compound  symmetry  case  theory  remark  result  measured
monoclinic Sb<sub>2</sub>AsS<sub>2</sub>  C2/m  point defect Zn<sub>S</sub> (3-fold site), 12.5% Zn doping  HSE06+D3  -  calculated largest gap near E<sub>F</sub> 0.736 eV; calculated ε(lowest unoccupied) − ε(highest occupied) 0.736 eV  -
monoclinic ordered Ga<sub>0.6</sub>Al<sub>0.4</sub>As<sub>0.8</sub>Sb<sub>0.2</sub>  Cm  point defect v<sub>Al</sub> (q = 0) (site 1 of 2), cell size N<sub>atoms</sub> = 30  DD-RSH-CAM  doubtful: the moment doesn't fit the electron count, so bands are partly filled on this k-mesh  calculated largest gap near E<sub>F</sub> 1.045 eV; calculated ε(lowest unoccupied) − ε(highest occupied) 0.000 eV; net spin magnetic moment per cell 0.750 μ_B; maximum site-projected spin moment 0.273 μ_B  -
K2MnHgCl6  P-1  I substituting for Cl (site 2 of 3), 1 in 18  LC-ωPBE  not the ground state  calculated largest gap near E<sub>F</sub> 7.527 eV; calculated ε(lowest unoccupied) − ε(highest occupied) 7.527 eV; net spin magnetic moment per cell 15 μ_B; maximum site-projected spin moment 4.558 μ_B  -
double perovskite Ba<sub>2</sub>ZnReO<sub>6</sub>  -  point defect Sr<sub>Ba</sub>, 1 of 8 replaced  HSE  -  calculated largest gap near E<sub>F</sub> 1.661 eV; calculated ε(lowest unoccupied) − ε(highest occupied) 0.476 eV; net spin magnetic moment per cell 4 μ_B; maximum site-projected spin moment 0.779 μ_B  -
monoclinic Ga<sub>2</sub>AlP<sub>3</sub>  Cm  point defect v<sub>Al</sub> (q = 0) (site 1 of 2), cell size N<sub>atoms</sub> = 36  HSE12s  -  calculated largest gap near E<sub>F</sub> 1.107 eV; net spin magnetic moment per cell 2.996 μ_B; maximum site-projected spin moment 0.300 μ_B  -
In3Al5PAs7  Pm  neutral Al-on-As antisite (site 7 of 7), 32-atom cell  HSE  -  calculated largest gap near E<sub>F</sub> 0.643 eV; calculated ε(lowest unoccupied) − ε(highest occupied) 0.000 eV  -
monoclinic ordered K<sub>1.5</sub>Na<sub>0.5</sub>AuSb  Pm  point defect Cd<sub>Au</sub>, 1 of 8 replaced  HSE  -  calculated largest gap near E<sub>F</sub> 0.923 eV; calculated ε(lowest unoccupied) − ε(highest occupied) 0.000 eV  -
ilmenite-type LiNbO3  R-3  -  AM05  -  calculated largest gap near E<sub>F</sub> 3.975 eV; calculated ε(lowest unoccupied) − ε(highest occupied) 3.975 eV  LiNbO3 (R3c): optical gap = 3.83 eV (optical absorption)
trigonal KNaTiF<sub>6</sub>  P312  point defect K<sub>i</sub> (q = 0), cell size N<sub>atoms</sub> = 27  HSE12  -  calculated largest gap near E<sub>F</sub> 5.912 eV; calculated ε(lowest unoccupied) − ε(highest occupied) 0.419 eV; net spin magnetic moment per cell 1 μ_B; maximum site-projected spin moment 0.315 μ_B  -
cubic lead diselenide  Pa-3  point defect Te<sub>Se</sub>, 1 of 16 replaced  HSE  -  calculated largest gap near E<sub>F</sub> 0.989 eV; calculated ε(lowest unoccupied) − ε(highest occupied) 0.989 eV  -
tetragonal NaGaGeO<sub>4</sub>  I-4  point defect S<sub>O</sub>, 1 of 20 replaced  RS-DDH  -  calculated largest gap near E<sub>F</sub> 6.058 eV; calculated ε(lowest unoccupied) − ε(highest occupied) 6.058 eV  -
monoclinic ordered Ga<sub>0.625</sub>Al<sub>0.375</sub>P  Cm  point defect v<sub>Ga</sub> (q = 0) (site 1 of 5), cell size N<sub>atoms</sub> = 32  HSE  doubtful: the moment doesn't fit the electron count, so bands are partly filled on this k-mesh  calculated largest gap near E<sub>F</sub> 1.100 eV; calculated ε(lowest unoccupied) − ε(highest occupied) 0.000 eV; net spin magnetic moment per cell 1.5 μ_B; maximum site-projected spin moment 0.311 μ_B  -
orthorhombic LiScTi<sub>2</sub>O<sub>6</sub>  Pmc2<sub>1</sub>  point defect Zn<sub>Li</sub>, 1 of 4 replaced  GGA-PBEsol  -  calculated largest gap near E<sub>F</sub> 3.199 eV; calculated ε(lowest unoccupied) − ε(highest occupied) 0.000 eV  -
AsP  -  nanosheet  HSE  -  calculated largest gap near E<sub>F</sub> 2.570 eV; calculated ε(lowest unoccupied) − ε(highest occupied) 2.570 eV  -
tetragonal diindium trisulfide  I4<sub>1</sub>md  point defect Br<sub>S</sub> (2-fold site), 1 of 18 replaced  HSE  -  calculated largest gap near E<sub>F</sub> 1.997 eV; calculated ε(lowest unoccupied) − ε(highest occupied) 0.000 eV  undoped In2S3 (beta, tetragonal, I41/amd): band gap = 2.0 eV (single crystal, optical absorption)
Rb2HfClBr5  I4mm  Te substituting for Br (5-fold site), 1 in 20  DD-PBE0  doubtful: the cell's symmetry or starting geometry may have kept it from a lower structure  calculated largest gap near E<sub>F</sub> 2.843 eV; calculated ε(lowest unoccupied) − ε(highest occupied) 2.843 eV  -
monoclinic ordered In<sub>0.5</sub>Ga<sub>0.5</sub>P<sub>0.75</sub>As<sub>0.25</sub>  Pm  point defect In<sub>Ga</sub> (q = 0) (site 2 of 4), cell size N<sub>atoms</sub> = 32  HSE  -  calculated largest gap near E<sub>F</sub> 1.270 eV; calculated ε(lowest unoccupied) − ε(highest occupied) 1.270 eV  -
rhombohedral ordered Cd<sub>0.4</sub>Zn<sub>0.6</sub>S<sub>0.2</sub>Se<sub>0.8</sub>  R3m  point defect Ga<sub>Cd</sub> (next to 3 S and 1 Se), 1 of 8 replaced  HSE  -  calculated largest gap near E<sub>F</sub> 1.345 eV; calculated ε(lowest unoccupied) − ε(highest occupied) 0.000 eV  -
rhombohedral Sr<sub>4</sub>IrO<sub>6</sub>  R-3c  -  HSE  -  calculated largest gap near E<sub>F</sub> 2.333 eV; calculated ε(lowest unoccupied) − ε(highest occupied) 1.102 eV; maximum site-projected spin moment 0.696 μ_B  -
rhombohedral ordered Hg<sub>0.25</sub>Zn<sub>0.75</sub>S<sub>0.75</sub>Se<sub>0.25</sub>  R3m  point defect Hg<sub>S</sub> (q = 0) (site 3 of 3), cell size N<sub>atoms</sub> = 32  GGA-PBEsol  -  calculated largest gap near E<sub>F</sub> 0.995 eV; calculated ε(lowest unoccupied) − ε(highest occupied) 0.131 eV  -
monoclinic Zn<sub>6</sub>Se<sub>5</sub>Te  Cm  point defect v<sub>Se</sub> (q = 0) (site 1 of 5), cell size N<sub>atoms</sub> = 36  HSE  -  calculated largest gap near E<sub>F</sub> 2.200 eV; calculated ε(lowest unoccupied) − ε(highest occupied) 2.200 eV  -
monoclinic LaY<sub>5</sub>N<sub>6</sub>  C2/m  point defect Ba<sub>La</sub>, 1 of 4 replaced  r²SCAN  -  calculated largest gap near E<sub>F</sub> 0.677 eV; calculated ε(lowest unoccupied) − ε(highest occupied) 0.000 eV  -
Y2Sc5GaN8  C222  -  HISS  -  calculated largest gap near E<sub>F</sub> 1.950 eV; calculated ε(lowest unoccupied) − ε(highest occupied) 1.950 eV  -
tetragonal ordered Sc<sub>0.4</sub>In<sub>0.2</sub>Al<sub>0.4</sub>N  I4mm  point defect Y<sub>Sc</sub> (site 2 of 2), 1 of 10 replaced  HSE  doubtful: the cells may differ in a second way, such as a distortion that only some of them made, so their differences needn't come from the stated change  calculated largest gap near E<sub>F</sub> 2.022 eV; calculated ε(lowest unoccupied) − ε(highest occupied) 2.022 eV  -
SiGe5N8  Pm  -  GW (G₀W₀@PBEsol)  -  calculated largest gap near E<sub>F</sub> 4.173 eV; calculated ε(lowest unoccupied) − ε(highest occupied) 4.173 eV  -
monoclinic ordered CdS<sub>0.8</sub>Se<sub>0.2</sub>  Cm  -  HSE06@PBE  -  calculated largest gap near E<sub>F</sub> 1.547 eV; calculated ε(lowest unoccupied) − ε(highest occupied) 1.547 eV  -
Ba2BiTaO6  C2/m  Pd substituting for Bi, 1 in 4  AM05  -  calculated largest gap near E<sub>F</sub> 1.606 eV; calculated ε(lowest unoccupied) − ε(highest occupied) 0.000 eV  Ba2BiTaO6 (R-3): band gap = 3.2 eV (film, 40 nm, optical absorption)
monoclinic thallium tetracyanoborate  C2/c  -  HSE  -  calculated largest gap near E<sub>F</sub> 6.600 eV; calculated ε(lowest unoccupied) − ε(highest occupied) 6.600 eV  -
trigonal ordered In<sub>0.125</sub>Ga<sub>0.375</sub>Al<sub>0.5</sub>Se  P3m1  point defect v<sub>Ga</sub> (q = 0) (site 3 of 3), cell size N<sub>atoms</sub> = 48  LDA  -  calculated largest gap near E<sub>F</sub> 0.412 eV; calculated ε(lowest unoccupied) − ε(highest occupied) 0.000 eV  -
LiCrBr4  -  sheet  HSE  -  calculated largest gap near E<sub>F</sub> 2.084 eV; calculated ε(lowest unoccupied) − ε(highest occupied) 2.084 eV; maximum site-projected spin moment 2.962 μ_B  -
Pb4SnZnTe6  P1  neutral Pb vacancy (site 2 of 4), 36-atom cell  r²SCAN  -  calculated largest gap near E<sub>F</sub> 0.429 eV; calculated ε(lowest unoccupied) − ε(highest occupied) 0.000 eV  -
orthorhombic Zr<sub>3</sub>GeO<sub>8</sub>  Fmm2  point defect P<sub>O</sub> (3-fold site), 1 of 16 replaced  HSE  -  calculated largest gap near E<sub>F</sub> 1.640 eV; calculated ε(lowest unoccupied) − ε(highest occupied) 1.640 eV; net spin magnetic moment per cell 1 μ_B; maximum site-projected spin moment 0.334 μ_B  -